Computed values

[hybrid DFT (HSE06)] AgZn2GaS4 (I-42m) (remark: without LO-TO splitting): ω_max(Γ) = 360 cm-1
[DFT (r2SCAN)] ZnAlPSe (R3m): BTE-calculated LTC along the a axis at 300 K using r2SCAN = 26.84 W/mK, BTE-calculated b-direction phonon thermal conductivity κph at 300 K in r2SCAN = 26.84 W/mK, κL along c at 300 K (r2SCAN-BTE) = 20.09 W/mK, phonon MFP at 50% of cumulative κL at 300 K from the Boltzmann transport equation with r2SCAN = 133.6 nm, isotopically pure average lattice thermal conductivity at 300 K (r2SCAN, BTE) = 25.96 W/mK, fractional four-phonon contribution to the inverse lifetime of heat-carrying phonons at 300 K from Boltzmann transport theory at the r2SCAN level = 11.9 %
[r2SCAN+rVV10] Ba2Au3Si (Fmmm): mean atomic volume = 27 Å³ per atom
[r2SCAN+rVV10] Ta6C3N(2-1-13) slab (R3): surface energy γ = 3.1 J/m2
[DFT (r2SCAN)] Nd2Mg (Cmcm): mean atomic volume = 32 Å³ per atom
[r2SCAN+rVV10] ScInTe3 (Cmc21): maximum acousto-optical figure of merit n⁶p²/(ρv³) for longitudinal sound waves = 1281.2 10⁻¹⁵ s³/kg, highest value of the Brillouin figure n⁷p²/(ρv) = 5705.9 10⁻⁹ m² s/kg, pressure coefficient of the mean refractive index = 90.99 10⁻³ per GPa, highest photoelastic stress coefficient = 107.56 per TPa
[DFT (r2SCAN)] V4SiC2 (Cmcm): defect-free London length λL calculated with r2SCAN, including the spin-orbit correction if any = 89 nm, superconducting coherence length in the clean limit = 812 nm, product λ⟨ω²⟩ of EPC constant and mean square phonon frequency in r2SCAN, with any SOC correction = 570 meV², Allen-Dynes logarithmic average frequency ωln (r2SCAN, any SOC correction included) = 30.0 meV
[DFT (r2SCAN)] Mg7Pd2Ga2 (C2/m), (31-1) surface: surface energy γ = 0.7 J/m2
[r2SCAN+rVV10] magnesium orthogermanate (Mg2GeO4) (Fd-3m): mean atomic volume = 10 Å³ per atom; vs lab value: volume = 10.01 Å³/atom (diffraction)
[hybrid DFT (HSE06)] RbLuBeF6 (P21/m): mean atomic volume = 14 Å³ per atom
[DFT (r2SCAN)] Na2PtO2 (Immm): computed energy band gap = 2.0 eV
[DFT (r2SCAN)] TbDy2Ru(031) slab (Pnma): WF = 3.1 eV
[strained cells' levels (r2SCAN, without spin-orbit coupling)] CuGa3As2Te2 (P-4m2): deformation potential E_def of the valence band = 2.4 eV
[Meep, on r2SCAN] SrGdBi (I4/mmm): extinction ratio of the wire grid at 193 nm = 13.2 dB, WGP transmittance at 193 nm = 26 %
[DFT (r2SCAN)] Pd2AgAl (P4/mmm): mean atomic volume = 15 Å³ per atom
[phonons at Γ and the response to a field (r2SCAN)] Ga8SbAs7 (F-43m): static dielectric constant εs (AMSET input) = 14.4, effective polar optical phonon energy ħω_po = 34 meV